DFT results

Fe4Co3Ni in I4/mmm, No. 139, +2.4% biaxial strain parallel to (100) by rVV10 => net spin moment 2.11 μ_B/atom
Ba3VCr2O9 in P6_3/mmc, No. 194 by r²SCAN => net spin moment 0.33 μ_B/atom
SnMnBO4 in Pnma by PBE+U => net spin moment 0.57 μ_B/atom
Mn2CoPdGe2 in P-6m2, No. 187 by GGA-PBE => net spin moment 1.06 μ_B/atom
ZrCrN2 in P4/mmm, No. 123, +0.75% biaxial strain parallel to (001) by r²SCAN => net spin moment 0.80 μ_B/atom
CsKMnF6 in F-43m, No. 216 by PBE+U => net spin moment 0.33 μ_B/atom
Eu2PtAu in Fm-3m, No. 225 by GGA-PBEsol => net spin moment 3.45 μ_B/atom
CdMnO2 in R-3m, No. 166 by r²SCAN => net spin moment 1.25 μ_B/atom
MnCoP in Pnma, No. 62 by GGA-PBEsol => net spin moment 0.96 μ_B/atom; vs experimental value: saturation moment per atom = 1.01 μB (powder, magnetization)
TiCrN2 in R-3m, No. 166 by GGA-PBEsol => net spin moment 0.51 μ_B/atom
Co3GeSi2 in Cmmm, +2% biaxial strain in the (010) plane by GGA-PBEsol => net spin moment 0.29 μ_B/atom
MgMnO2 in C2/m, No. 12 by BLYP => net spin moment 0.00 μ_B/atom
Mn2CoSn3O9 in C2/c, No. 15 by PBE+U => net spin moment 0.00 μ_B/atom
PbV2F8 in I4/mmm, No. 139 by PBE+U => net spin moment 0.36 μ_B/atom
LaFe3Si2 in P6/mmm, No. 191 by GGA-PBE (remark: not the ground state) => net spin moment 0.57 μ_B/atom
Cs2LiMnF6 in Fm-3m, No. 225 by GGA-PBEsol => net spin moment 0.40 μ_B/atom
Sr2ZrRuO6 in C2/m, +3% uniaxial strain along [100] by GGA-PBE => net spin moment 0.20 μ_B/atom
MgCd2CoO4 in Cm, No. 8, [001] axis strained by -4.5%, remaining dimensions unchanged by GGA-PBEsol => net spin moment 0.00 μ_B/atom
VHfS4 in P2/m, No. 10 by LDA => net spin moment 0.14 μ_B/atom
Fe2OF3 in Cmcm, -0.5% biaxial strain in the (001) plane by LDA+U (remark: not the ground state) => net spin moment 1.50 μ_B/atom
KInCr2F10 in Pmma by r²SCAN => net spin moment 0.00 μ_B/atom
Fe3GaO6 in R3, No. 146, -1% biaxial strain parallel to (0001) by mBJ => net spin moment 0.50 μ_B/atom
Mn2NiGaN in P4/mmm, No. 123, +5.4% shear deformation between [001] and [100] by GGA-PBEsol => net spin moment 0.65 μ_B/atom
Mn3SnN in P-4m2, No. 115 by r²SCAN => net spin moment 0.00 μ_B/atom; vs experimental value: Mn3SnN (perovskite, Pm-3m): saturation moment per atom = 0.396 μB (ferromagnetic, per Mn atom)
cubic perovskite lanthanum cobaltite, under an applied pressure of 1.5 GPa by r²SCAN => net spin moment 0.27 μ_B/atom; vs experimental value: LaCoO3 (phase not stated): saturation moment per atom = 0.14 μB (epitaxial film under tensile strain)
KNaCoF5 in C2/m, No. 12 by r²SCAN => net spin moment 0.00 μ_B/atom
Fe3CoPd3Ni5 in Pmm2 by r²SCAN => net spin moment 1.36 μ_B/atom
WC-type vanadium carbide by WC => net spin moment 0.27 μ_B/atom
CrOBr, sheet by GGA-PBEsol => net spin moment 1.00 μ_B/atom
Li3Fe3PdO8 in R-3m, No. 166 by GGA-PBEsol => net spin moment 0.97 μ_B/atom
TaMnPtAl in F-43m, No. 216 by r²SCAN => net spin moment 0.22 μ_B/atom
MnFe3N in Pm-3m, -3% uniaxial strain along [110], other dimensions held by LDA => net spin moment 1.78 μ_B/atom